First-principles data

Calculations on Y3ScSb2 (Immm) with r2SCAN+rVV10 yield a volume-normalized absorption cross section of a small nanosphere in water (400–700 nm) of 14 μm²/μm³ and a volume-normalized absorption cross section of a small nanosphere in water (700–1350 nm) of 8.9 μm²/μm³.

Calculations on monoclinic Na2CaNpBr8 (P2/m) with r2SCAN+rVV10 yield a Np–Br nearest-neighbor distance of 2.75 Å, a Ca–Br nearest-neighbor distance of 2.77 Å and a Na–Br nearest-neighbor distance of 2.81 Å.

Calculations on trigonal BaSr2As2 (P-3m1) with r2SCAN+rVV10 yield a number of electrons in occupied 5p states per Ba atom of 6.0, a VBM-referenced center of mass of the occupied Ba 5p partial DOS of -12.85 eV, a number of electrons in occupied 4s states per As atom of 1.8, a VBM-referenced center of mass of the occupied As 4s partial DOS of -8.68 eV, a number of electrons in occupied 4p states per As atom of 5.0 and a VBM-referenced center of mass of the occupied As 4p partial DOS of -0.62 eV.

Calculations on cubic Cu5Zn8 (I-43m) with DFT (r2SCAN) yield an average volume per atom of 13 A^3/atom. Experimentally, it has a volume of 13.46 Å³/atom (diffraction).

With DFT (r2SCAN), we obtain for Pd8GeP2 (C2/m) a ⟨V_Bader⟩(Pd) of 15.4 Å³, a ⟨V_Bader⟩(Ge) of 13.2 Å³ and a ⟨V_Bader⟩(P) of 12.4 Å³.

Calculations on orthorhombic Ti3MoAu (Cmcm) with DFT (r2SCAN) yield a reflectivity for light of wavelength 450 nm of 59 %, a reflectivity for light of wavelength 550 nm of 62 %, a reflectivity for light of wavelength 633 nm of 62 % and a reflectivity for light of wavelength 650 nm of 62 %.

Calculations on orthorhombic Sc2Cu3Ga (Fmmm) with DFT (r2SCAN) yield a number of electrons in occupied 3d states per Sc atom of 1.9, a centroid of the occupied Sc 3d PDOS (EF = 0) of -1.95 eV, a number of electrons in occupied 3d states per Cu atom of 9.7, a centroid of the occupied Cu 3d PDOS (EF = 0) of -3.16 eV, a number of electrons in occupied 4s states per Ga atom of 1.3 and a centroid of the occupied Ga 4s PDOS (EF = 0) of -6.63 eV.

With r2SCAN shifted to the HSE06 gap, we obtain for rhombohedral ordered Mg0.5Cd0.5O (R3m) a theoretical absorption onset energy minus bandgap of 0.02 eV, a direct-transition absorption onset at α = 10 × 10⁴ cm⁻¹ of 3.25 eV, a 589 nm absorption coefficient due to k-conserving transitions of 0.00 per μm and a photovoltaic efficiency limit of a 0.5 μm film from direct optical transitions of 18.3 %.

Calculations on tetragonal Y5Ni2Ge (I4/mcm) with DFT (r2SCAN) yield a ⟨V_Bader⟩(Y) of 18.7 Å³, a ⟨V_Bader⟩(Ni) of 26.9 Å³ and a ⟨V_Bader⟩(Ge) of 37.1 Å³.

With hybrid DFT (HSE06), we obtain for orthorhombic Ca3BiP (Pnma) a theoretical direct gap Eg^dir of 1.45 eV, a theoretical SOC-corrected band gap of 1.11 eV and a theoretical min. direct gap (incl. SOC) of 1.11 eV.

With DFT (r2SCAN), we obtain for monoclinic TiMo5 (C2/m) a reflectivity for light of wavelength 450 nm of 60 %, a reflectivity for light of wavelength 550 nm of 59 %, a reflectivity for light of wavelength 633 nm of 60 % and a reflectivity for light of wavelength 650 nm of 60 %.

With DFT (r2SCAN), we obtain for InGa2Sn (P4/mmm) a mean net atomic charge of In from Bader analysis of 0.16 e, a mean net atomic charge of Ga from Bader analysis of -0.06 e and a mean net atomic charge of Sn from Bader analysis of -0.03 e.

Calculations on orthorhombic TaW2B4 (Immm) with DFT (r2SCAN) yield a single-crystal elastic constant C11 of 623 GPa, a single-crystal elastic constant C12 of 209 GPa, a single-crystal elastic constant C13 of 213 GPa, a single-crystal elastic constant C22 of 550 GPa, a single-crystal elastic constant C23 of 254 GPa and a single-crystal elastic constant C33 of 581 GPa.

Calculations on AgTaBr6 (C2/m) with hybrid DFT (HSE06) yield a theoretical energy band gap of 1.8 eV.

With DFT (r2SCAN), we obtain for Li2Rh (P6/mmm) a theoretical energy band gap of 0.0 eV.

With r2SCAN+rVV10, we obtain for orthorhombic TmTe3 (Cmcm) a nearest-neighbour spacing d(Te–Te) of 3.03 Å and a Tm–Te nearest-neighbor distance of 3.13 Å.

Calculations on triclinic PbU3O8 (P-1) with r2SCAN+U yield a formation enthalpy of -3.2 eV atom⁻¹.

With r2SCAN+rVV10, we obtain for monoclinic Li(NH3)At (P2_1) a N–H nearest-neighbor distance of 1.02 Å, a Li–N nearest-neighbor distance of 1.99 Å and a Li–At nearest-neighbor distance of 2.88 Å.

Calculations on orthorhombic YMnFeO5 (Pbam) with r2SCAN+U yield an average volume per atom of 11 A^3/atom.

With DFT (r2SCAN), we obtain for tetragonal CaAg3Zn (I4mm) a single-crystal elastic constant C11 of 65.4 GPa, a single-crystal elastic constant C12 of 60.9 GPa, a single-crystal elastic constant C13 of 62.3 GPa, a single-crystal elastic constant C33 of 100 GPa, a single-crystal elastic constant C44 of 22.0 GPa and a single-crystal elastic constant C66 of 25.5 GPa.

With DFT (r2SCAN), we obtain for SrLaMg2 (P4/mmm) a density of states at the Fermi level of 0.67 per eV per atom.

Calculations on C7H13NO2 (P-1) with r2SCAN+rVV10 yield a modulus of rigidity of 9.1 GPa, a Young's modulus of elasticity of 22.5 GPa, a negative ratio of transverse to axial strain of 0.23, a density of 1.39 g/cm3, a bulk modulus −V(∂P/∂V) of 10.7 GPa and a universal anisotropy index A^U of 2.7.

Calculations on orthorhombic MgRuSi2 (Cmcm) with DFT (r2SCAN) yield a reflectance trough wavelength of 720 nm and a R at the reflectance dip of 42 %.

With DFT (r2SCAN), we obtain for tetragonal InGa2Sn2 (I4/mmm) a formation enthalpy of 0.1 eV atom⁻¹.